According to HSE03+SOC, Ta2MoN3 (P-62c, no. 190) has a computed energy gap of 0.00 eV.
At the hybrid DFT (HSE06) level, Ge4Sn3C (Pm, no. 6) shows a computed energy gap of 0.00 eV.
At the PBEsol0 level, SiO2 (silicon dioxide) (C2221, no. 20) (uniaxial strain ε = +1.5% along [001]) shows a computed energy gap of 8.17 eV. When unstrained SiO2 (quartz, P3121) is measured, the band gap is 9.0 eV (approximate).
According to HSE06+D3, MgGa2Se4 (magnesium gallium selenide) (R-3m, no. 166) (same cell size and shape as MgAl2Se4) has a computed energy gap of 1.36 eV. When unstrained MgGa2Se4 (R-3m) is measured, the band gap is 2.2 eV (290 K, optical absorption).
At the HISS+SOC level, MgSc3Ru2 (P4/mmm, no. 123) shows a computed energy gap of 0.00 eV.
According to HISS+SOC, Pd3B2 (R-3c, no. 167) has a computed energy gap of 0.00 eV.
At the GLLB-SC level, PbF2 (Fm-3m) shows a computed energy gap of 7.27 eV. Experimentally, PbF2 (Fm-3m) has a band gap of 5.0 eV (cubic).
At the hybrid DFT (HSE06) level, MgCd3S2Se2 (R-3m, no. 166) shows a computed energy gap of 0.85 eV.